Computed values

MgBe₂N₂ in P-3m1; HSE06; volume 8 Å³/atom; vs experimental value: volume = 7.70 Å³/atom (diffraction)
SbAs₃Te₆ in P2₁/m, (10-2)-oriented surface; r²SCAN+rVV10; surface energy 0.2 J/m2
wolframite-type MgWO₄ in P2/c; r²SCAN+U; density 6.89 g/cm³; vs experimental value: density = 6.89 g/cm³
GaRhF₆ in R-3; r²SCAN, from the elastic constants; longitudinal sound speed of a polycrystal 4.66 km/s; shear sound speed of a polycrystal 2.90 km/s; Debye temperature from the elastic constants 396 K
ZrTi2Ga5 in I4/mmm, (100) surface; r2SCAN; work function 4.2 eV
Al₃₁Si₁₆BiTe₁₆ in P2; r2SCAN; electronic permittivity by r2SCAN 10.24
Bi₃CuGe₆O₁₈ in P1; r²SCANh; calculated least direct gap 1.88 eV; density 5.73 g/cm³; energy above competing phases 95 meV/atom
Ni2Ga2Si in P-3m1, (11-20) surface, slab: large; r2SCAN; adsorption energy of CO by r2SCAN -1.171 eV
BiO₂ in C2/c; r2SCAN; distance from the electrons' edge to the other spin's 0.00 eV; electrons' distance to the next band at their edge 1.33 eV; holes' least distance to the next band, among the states near their edge 0.15 eV; hole mass in the lightest direction 1.27 mₑ; hole mass in the heaviest direction 4.59 mₑ; distance from the holes' edge to the other spin's 0.00 eV
GdNi4B in P6/mmm, (0001) surface; r2SCAN; surface energy 2.0 J/m2
wurtzite-stannite Ag₂HgSnSe₄, (010)-oriented surface; PBEsol; surface energy 0.1 J/m2
RbAu₂In₅ in Immm, (103)-oriented surface; BEEF-vdW, on RPBE's structures (remark: relaxed again to a volume 11% larger than its try's); adsorption energy of H by BEEF-vdW 0.39 eV; adsorption energy of CO by BEEF-vdW -0.05 eV; adsorption energy of H less that of CO by BEEF-vdW 0.44 eV